Simulation summary

GeSnSeTe in R3m, #160
functional: PET-OMat-S (machine-learned potential)
C44: 20.68 GPa
Voigt-Reuss-Hill Poisson ratio ν_VRH: 0.259
longitudinal sound speed in the polycrystalline material: 2.986 km s⁻¹
transverse elastic wave velocity in the polycrystal: 1.703 km s⁻¹
Debye temperature from elastic constants: 184.5 K

NaLaAsI in P4/mmm, #123
functional: PET-OMat-S (machine-learned potential)
C44: 12.75 GPa
Voigt-Reuss-Hill Poisson ratio ν_VRH: 0.266
longitudinal sound speed in the polycrystalline material: 3.740 km s⁻¹
transverse elastic wave velocity in the polycrystal: 2.111 km s⁻¹
Debye temperature from elastic constants: 220.9 K

Sr3CuFe2O6 in P4/mmm
functional: PET-OMat-S (machine-learned potential)
C44: 44.19 GPa
Voigt-Reuss-Hill Poisson ratio ν_VRH: 0.245
longitudinal sound speed in the polycrystalline material: 5.792 km s⁻¹
transverse elastic wave velocity in the polycrystal: 3.365 km s⁻¹
Debye temperature from elastic constants: 460.5 K

HfMoCN in P3m1, #156
functional: SevenNet-l3i5 (machine-learned potential)
C44: 124.2 GPa
Voigt-Reuss-Hill Poisson ratio ν_VRH: 0.343
longitudinal sound speed in the polycrystalline material: 6.620 km s⁻¹
transverse elastic wave velocity in the polycrystal: 3.240 km s⁻¹
Debye temperature from elastic constants: 485.8 K

wurtzite mercury(II) telluride, in the CdTe lattice
functional: PBEsol
remark: doubtful
C44: 10.87 GPa
Voigt-Reuss-Hill Poisson ratio ν_VRH: 0.374
longitudinal sound speed in the polycrystalline material: 2.803 km s⁻¹
transverse elastic wave velocity in the polycrystal: 1.258 km s⁻¹
Debye temperature from elastic constants: 130.6 K
experimental value: unstrained HgTe (F-43m): Poisson's ratio = 0.344 (isotropic average of measured elastic constants), longitudinal speed of sound = 2.76 km/s (298 K), Debye temperature = 141.5 K

L12-ordered NiPt3
functional: AM05
C44: 127.8 GPa
maximum local spin moment: 0.702 Bohr magnetons
Voigt-Reuss-Hill Poisson ratio ν_VRH: 0.332
longitudinal sound speed in the polycrystalline material: 4.619 km s⁻¹
transverse elastic wave velocity in the polycrystal: 2.314 km s⁻¹
Debye temperature from elastic constants: 321.6 K

NiCu3Al4 in P4/mmm, #123
functional: PET-OMat-S (machine-learned potential)
C44: 71.67 GPa
Voigt-Reuss-Hill Poisson ratio ν_VRH: 0.384

diantimony tritelluride (Sb2Te3) in R-3m, #166
functional: PBE+D3(BJ)
C44: 38.17 GPa
Voigt-Reuss-Hill Poisson ratio ν_VRH: 0.239
longitudinal sound speed in the polycrystalline material: 3.375 km s⁻¹
transverse elastic wave velocity in the polycrystal: 1.977 km s⁻¹
Debye temperature from elastic constants: 206.8 K
experimental value: longitudinal speed of sound = 2.95 km/s (polycrystal, 300 K, resonant ultrasound), transverse speed of sound = 1.75 km/s (polycrystal, 300 K, resonant ultrasound), Debye temperature = 160 K (approximate value)

La2RuAlO6 in P4/mmm
functional: PET-OMat-S (machine-learned potential)
C44: 30.33 GPa

Ge3Si3N8 in R3, #146
functional: PET-OMAD-S (machine-learned potential)
C44: 101.5 GPa
Voigt-Reuss-Hill Poisson ratio ν_VRH: 0.280
empirically predicted hardness HV: 17.42 GPa
longitudinal sound speed in the polycrystalline material: 8.952 km s⁻¹
transverse elastic wave velocity in the polycrystal: 4.950 km s⁻¹
Debye temperature from elastic constants: 751.4 K

FeIr6Pt in P4/mmm, #123
functional: MACE-MPA-0 (machine-learned potential)
C44: 207.4 GPa

Cu in Fm-3m
functional: PBE
C44: 80.01 GPa
Voigt-Reuss-Hill Poisson ratio ν_VRH: 0.338
longitudinal sound speed in the polycrystalline material: 4.890 km s⁻¹
transverse elastic wave velocity in the polycrystal: 2.419 km s⁻¹
Debye temperature from elastic constants: 353.7 K
experimental value: C44 = 75 GPa (single crystal, 300 K), Poisson's ratio = 0.34 (fcc, 298 K), longitudinal speed of sound = 4.6 km/s (commercially pure copper M2), transverse speed of sound = 2325 m/s (293 K), Debye temperature = 343 K (low-temperature value)

hexagonal diamond elemental tin in P63/mmc, #194
functional: r2SCAN
C44: 20.74 GPa
Voigt-Reuss-Hill Poisson ratio ν_VRH: 0.256
empirically predicted hardness HV: 3.852 GPa
longitudinal sound speed in the polycrystalline material: 3.732 km s⁻¹
transverse elastic wave velocity in the polycrystal: 2.139 km s⁻¹
Debye temperature from elastic constants: 215.5 K
experimental value: Sn (I41/amd): Poisson's ratio = 0.33 (293 K, annealed), Vickers hardness = 5 kgf/mm², transverse speed of sound = 1.67 km/s (polycrystal, 295 K); Sn (phase not stated): longitudinal speed of sound = 3.32 km/s (plate (bulk) velocity), Debye temperature = 195 K (calorimetric, low temperature)

elemental rhodium (Rh)
functional: PBE
C44: 187.6 GPa
experimental value: C44 = 184 GPa (single crystal)

HgZn4S3Se2 in R3m, #160
functional: PET-MAD-S 1.6+D3(BJ) (machine-learned potential)
C44: 22.50 GPa
Voigt-Reuss-Hill Poisson ratio ν_VRH: 0.326
longitudinal sound speed in the polycrystalline material: 4.327 km s⁻¹
transverse elastic wave velocity in the polycrystal: 2.199 km s⁻¹
Debye temperature from elastic constants: 263.0 K

Zr2OsCo3 in R-3m
functional: MACE-MPA-0 (machine-learned potential)
C44: 62.73 GPa
Voigt-Reuss-Hill Poisson ratio ν_VRH: 0.355
longitudinal sound speed in the polycrystalline material: 5.102 km s⁻¹
transverse elastic wave velocity in the polycrystal: 2.418 km s⁻¹
Debye temperature from elastic constants: 331.0 K

CdSn2As2 in R-3m, #166
functional: PET-MAD-S 1.6 (machine-learned potential)
C44: 7.54 GPa
Voigt-Reuss-Hill Poisson ratio ν_VRH: 0.360
longitudinal sound speed in the polycrystalline material: 3.227 km s⁻¹
transverse elastic wave velocity in the polycrystal: 1.510 km s⁻¹
Debye temperature from elastic constants: 173.6 K

HfSiC2 in P3m1, #156
functional: PET-OMat-S (machine-learned potential)
C44: 19.96 GPa
Voigt-Reuss-Hill Poisson ratio ν_VRH: 0.354

MnMgSe2 in R3m, #160
functional: MACE-MPA-0 (machine-learned potential)
remark: not the ground state
C44: 12.40 GPa
Voigt-Reuss-Hill Poisson ratio ν_VRH: 0.353
longitudinal sound speed in the polycrystalline material: 4.194 km s⁻¹
transverse elastic wave velocity in the polycrystal: 2.001 km s⁻¹
Debye temperature from elastic constants: 224.0 K

Ba2Ag2PBi in P-6m2, #187
functional: SevenNet-0 (machine-learned potential)
C44: 15.19 GPa

Cu2Mn2AsPb in P4mm, #99
functional: SevenNet-l3i5 (machine-learned potential)
C44: 16.93 GPa

HfNbCN in P4/mmm
functional: SevenNet-l3i5 (machine-learned potential)
C44: 106.3 GPa
Voigt-Reuss-Hill Poisson ratio ν_VRH: 0.295
longitudinal sound speed in the polycrystalline material: 6.619 km s⁻¹
transverse elastic wave velocity in the polycrystal: 3.570 km s⁻¹
Debye temperature from elastic constants: 524.4 K

GaAlP2 in R3m, #160
functional: PET-OMat-S+D3(BJ) (machine-learned potential)
C44: 43.26 GPa
Voigt-Reuss-Hill Poisson ratio ν_VRH: 0.257
empirically predicted hardness HV: 7.422 GPa
longitudinal sound speed in the polycrystalline material: 6.794 km s⁻¹
transverse elastic wave velocity in the polycrystal: 3.884 km s⁻¹
Debye temperature from elastic constants: 471.7 K

FeAlNAs in P3m1, #156
functional: PET-OMat-S (machine-learned potential)
remark: not the ground state
C44: 30.39 GPa
Voigt-Reuss-Hill Poisson ratio ν_VRH: 0.377
longitudinal sound speed in the polycrystalline material: 4.804 km s⁻¹
transverse elastic wave velocity in the polycrystal: 2.133 km s⁻¹
Debye temperature from elastic constants: 285.7 K

MgSiNSb in P3m1, #156
functional: SevenNet-0+D3(BJ) (machine-learned potential)
remark: doubtful: it relaxed to a cell whose proportions differ from the given one's by over 8%
C44: 11.77 GPa

YAu4Al8 in I4/mmm
functional: PET-OMat-S (machine-learned potential)
C44: 10.22 GPa
Voigt-Reuss-Hill Poisson ratio ν_VRH: 0.379

Bi2RuFeO6 in R3, #146
functional: PET-OMat-S (machine-learned potential)
C44: 36.69 GPa
Voigt-Reuss-Hill Poisson ratio ν_VRH: 0.356
longitudinal sound speed in the polycrystalline material: 4.192 km s⁻¹
transverse elastic wave velocity in the polycrystal: 1.982 km s⁻¹
Debye temperature from elastic constants: 280.6 K

TaVS2 in R-3m, #166
functional: SevenNet-l3i5 (machine-learned potential)
remark: doubtful: it relaxed to a cell whose proportions differ from the given one's by over 8%
C44: 41.95 GPa
Voigt-Reuss-Hill Poisson ratio ν_VRH: 0.369
longitudinal sound speed in the polycrystalline material: 5.144 km s⁻¹
transverse elastic wave velocity in the polycrystal: 2.345 km s⁻¹
Debye temperature from elastic constants: 322.1 K

Rb3As5O9 in P31m
functional: MACE-MPA-0 (machine-learned potential)
C44: 4.17 GPa
Voigt-Reuss-Hill Poisson ratio ν_VRH: 0.363

half-Heusler TaFeSb
functional: r2SCAN
C44: 82.64 GPa
Voigt-Reuss-Hill Poisson ratio ν_VRH: 0.280
longitudinal sound speed in the polycrystalline material: 5.284 km s⁻¹
transverse elastic wave velocity in the polycrystal: 2.921 km s⁻¹
Debye temperature from elastic constants: 374.9 K

YSc2Al2As5 in R3m, #160
functional: MACE-MPA-0 (machine-learned potential)
C44: 32.12 GPa
Voigt-Reuss-Hill Poisson ratio ν_VRH: 0.301
longitudinal sound speed in the polycrystalline material: 5.116 km s⁻¹
transverse elastic wave velocity in the polycrystal: 2.729 km s⁻¹
Debye temperature from elastic constants: 331.4 K

RuCo2Si6 in I4/mmm, #139
functional: PET-OMat-S (machine-learned potential)
C44: 81.17 GPa
Voigt-Reuss-Hill Poisson ratio ν_VRH: 0.337
longitudinal sound speed in the polycrystalline material: 6.705 km s⁻¹
transverse elastic wave velocity in the polycrystal: 3.321 km s⁻¹
Debye temperature from elastic constants: 464.3 K